Simulation summary

Compound & Space group & Method & Result & observed \\
\hline
FeB-type TiSi & Pnma & HSE06+D3 & V/N 13.8 Å³ per atom & - \\
half-Heusler TiCoSn & - & PBEsol & unit-cell edge length a 5.873 Å & a = 5.997 Å (diffraction) \\
K$_2$Sn$_2$S$_5$ & C2/c & r²SCAN0 & unit-cell edge length a 11.106 Å; lattice constant b 7.834 Å; cell length c 11.580 Å; interaxial angle β 108.45 degrees & - \\
3C-SiC & F-43m & LAK & V/N 10.4 Å³ per atom & volume = 10.35 Å³/atom (diffraction) \\
A15 vanadium-gallium & - & BLYP & total magnetic moment per atom 0.12 μB/atom & - \\
RbSb & P212121 & HSE06, corrected for spin-orbit coupling & calculated minimum direct energy gap 1.05 eV & band gap = 0.88 eV \\
K2Te & Fm-3m & vdW-DF3-opt2 & E$_f$ -1.04 eV per atom & - \\
CeIr2 & Fd-3m & r²SCAN-L & unit-cell edge length a 7.633 Å & a = 7.571 Å (C15 Cu2Mg type) \\